Computed values

Compound  Space group  Case  Theory  Remark  Result  measured
ZrPtS2Se2  -  sheet, +3.2% biaxial strain in its plane  PBEsol  doubtful  E_vac − E_CBM 5.25 eV  -
SeZn  -  -4.5% biaxial strain in the (001) plane  PBE  -  volume per atom 22.6 Å3/atom  unstrained SeZn (F-43m): volume = 22.55 Å³/atom (diffraction)
MgZn2S3  P3m1  -  PBEsol  -  static dielectric constant ε_0 8.3  -
Sc2GaAl3N6  Cm  +1% biaxial strain in the (100) plane  PBE  -  longest Al–neighbour distance in the first coordination sphere 2.188 Å; perpendicular strain ε_⊥ along the (100) normal -0.377 %  -
GeSe  -  ultrathin sheet, +0.8% uniaxial strain along a shortest lattice vector  PBEsol  -  E_vac − E_CBM 3.48 eV  -
Br7ITaY  P1, no. 1  -  r²SCAN+rVV10  -  electron effective mass m* 1.62 m_0  -
Al2BeP2S  P-6m2, no. 187  -  rSCAN  doubtful: it includes the strain energy of another functional's geometry  enthalpy of formation -0.43 eV/atom  -
NbP4Ta3  Pm, no. 6  +2.4% uniaxial strain along [100], other dimensions held  PBE  -  mean density of states in a window of roughly ±0.2 eV centred on E_F 0.428 states/eV per atom; strain energy 6.618 meV per atom; uniaxial normal stress (compression negative) 5.351 GPa  -